Computed values

tetragonal Mo2LuNaO8 (space group I-4, No. 82) by r²SCAN => energy of formation -2.60 eV per atom
LiCoPO4 (space group Cmcm) by r2SCAN+U => energy of formation -2.28 eV per atom
monoclinic CrNaO3 (space group C2/c, No. 15) by PBE => energy of formation -1.89 eV per atom
trigonal Fe2O3 (space group P3m1, No. 156) by r2SCAN+U => energy of formation -1.62 eV per atom [expt.: Fe2O3 (R-3c): formation enthalpy -824.2 kJ/mol]
CrOsO4 (space group P2/c) by r2SCAN+U => energy of formation -1.69 eV per atom
hexagonal IrZrSi (space group P-62m, No. 189) by r²SCAN => energy of formation -1.16 eV per atom
orthorhombic GdC2 (space group Cmcm, No. 63) by r²SCAN => energy of formation -0.28 eV per atom [expt.: GdC2 (I4/mmm): formation enthalpy -25 kcal/mol (298 K)]
monoclinic PtPb2I6 (space group P2_1/c, No. 14) by r2SCAN+rVV10 => energy of formation -0.51 eV per atom
elpasolite EuNaCs2F6 by r²SCAN => energy of formation -3.39 eV per atom
ZrRu2Be (space group Fm-3m) by r²SCAN => energy of formation -0.27 eV per atom
Ba4SrPtTl2 (space group Fmmm) by PBE => energy of formation -0.44 eV per atom
cubic Tl2Pd6B (space group Fm-3m, No. 225) by r²SCAN => energy of formation -0.31 eV per atom
monoclinic FeK2F6 (space group C2/m, No. 12) by r²SCAN => energy of formation -2.71 eV per atom
tetragonal CrCsCl3 (space group I4/mcm, No. 140) by r2SCAN+U => energy of formation -1.77 eV per atom
cubic CrAu2LiF6 (space group Fm-3m, No. 225) by r2SCAN+U => energy of formation -1.96 eV per atom
orthorhombic GdRbCs4Se4 (space group Pmmn, No. 59) by PBE => energy of formation -1.31 eV per atom
orthorhombic Rh3NiNa2B4 (space group C222, No. 21) by r²SCAN => energy of formation -0.26 eV per atom
orthorhombic Ni3K2S4 (space group Fddd, No. 70) by r²SCAN => energy of formation -0.87 eV per atom
orthorhombic BaAg2GeTe4 (space group I222, No. 23) by r2SCAN+rVV10 => energy of formation -0.59 eV per atom
cubic CaLiP7 (space group P2_13, No. 198) by HSE06 => energy of formation -0.48 eV per atom
trigonal SrTl2O2 (space group P-3m1, No. 164) by r²SCAN => energy of formation -1.62 eV per atom
Sc2NiB2 (space group Immm) by r²SCAN => energy of formation -0.49 eV per atom
tetragonal CdTl2Te4 (space group I-42d, No. 122) by r2SCAN+rVV10 => energy of formation -0.26 eV per atom
orthorhombic InCsBr2 (space group Pmm2, No. 25) by r2SCAN+rVV10 => energy of formation -1.36 eV per atom
tetragonal ZnPt2DySi (space group P4/nmm, No. 129) by PBE => energy of formation -0.96 eV per atom
orthorhombic ZrNiS2 (space group Pnma, No. 62) by r²SCAN => energy of formation -1.37 eV per atom
orthorhombic BAsO4 (space group C222_1, No. 20) by r²SCAN => energy of formation -1.78 eV per atom
moncheite (PtTe2) by r2SCAN+D4 => energy of formation -0.43 eV per atom [expt.: formation enthalpy -81 kJ/mol (powder, 298.15 K, calorimetry)]
CrCoSiP (space group P21), no spin by r²SCAN => energy of formation -0.28 eV per atom
orthorhombic PSI2Cl (space group Pnma, No. 62) by r2SCAN+D4 => energy of formation -0.31 eV per atom
Hf5Sn3C (space group P63/mcm) by r²SCAN => energy of formation -0.61 eV per atom
tetragonal RuCo3Fe2Si2 (space group P-4m2, No. 115) by r2SCAN+rVV10 => energy of formation -0.41 eV per atom